Simulation summary

| compound | symmetry | method | remark | result | expt. |
|---|---|---|---|---|---|
| SnTi$_3$O$_8$ | P2, #3 | HSE | - | calculated E$_g$^dir 4.22 eV; calculated E$_g$ (with SOC) 4.06 eV; volumetric mass density 5.12 g/cc; E$_{hull}$ (compound itself excluded from the hull) 40 meV/atom | - |
| Al$_4$CON$_2$ | I$\bar{4}$2m, #121 | HSE | - | calculated E$_g$^dir 3.60 eV | - |
| MnBiS$_2$Cl | Pnma, #62 | HSE | - | calculated E$_g$^dir 2.89 eV | - |
| stibnite diantimony trisulfide | Pnma, #62 | HSE | - | calculated E$_g$^dir 1.96 eV | smallest direct gap = 1.72 eV (single crystal, optical absorption) |
| M′-neodymium orthotantalate | - | HSE | 4f levels left out | calculated E$_g$^dir 5.96 eV | - |
| Zn$_4$CdSe$_5$ | I$\bar{4}$, #82 | HSE | - | calculated E$_g$^dir 2.24 eV | Cd0.2Zn0.8Se (alloy, zincblende, F-43m): band gap = 2.37 eV (film, 300 K, spectroscopic ellipsometry) |
| ZrK$_2$Te$_3$ | P2$_1$/c, #14 | HSE | - | calculated E$_g$^dir 0.73 eV | - |
| Zn$_2$Li$_3$SbO$_6$ | C2/m, #12 | r²SCANh | - | calculated E$_g$^dir 4.57 eV; calculated E$_g$ (with SOC) 4.41 eV; volumetric mass density 5.37 g/cc; E$_{hull}$ (compound itself excluded from the hull) 12 meV/atom | - |
| GaInCu$_2$Te$_4$ | I$\bar{4}$2m, #121 | HSE | - | calculated E$_g$^dir 0.80 eV | GaInCu2Te4 (alloy, I-42d): band gap = 1.27 eV (film, optical absorption) |
| Lu6Ge4O17 | P2/c | HSE | - | calculated E$_g$^dir 5.38 eV; calculated E$_g$ (with SOC) 5.36 eV; volumetric mass density 7.24 g/cc; E$_{hull}$ (compound itself excluded from the hull) -8 meV/atom | - |
| Ga4SnSb2Se | I-42m | HSE | - | calculated E$_g$^dir 0.56 eV; calculated E$_g$ (with SOC) 0.43 eV; volumetric mass density 5.35 g/cc; E$_{hull}$ (compound itself excluded from the hull) 45 meV/atom | - |
| Sr2ZnTeO6 | C2/m | HSE | - | calculated E$_g$^dir 3.51 eV; calculated E$_g$ (with SOC) 3.52 eV | band gap = 4.14 eV (powder, 298 K, diffuse reflectance) |
| tetragonal strontium nickel tungstate | - | HSE | - | calculated E$_g$^dir 4.33 eV | optical gap = 3.17 eV (from a Tauc plot for direct transitions, at room temperature, by diffuse reflectance, on a powder) |
| Ca3MnO4 | C2/m | HSE | - | calculated E$_g$^dir 4.38 eV | - |
| SnHfO$_4$ | Cmmm, #65 | r²SCAN+U | - | calculated E$_g$^dir 3.05 eV | - |
| Zn3Mo2O9 | P21/m | HSEsol | - | calculated E$_g$^dir 4.74 eV; volumetric mass density 4.35 g/cc; E$_{hull}$ (compound itself excluded from the hull) 7 meV/atom | - |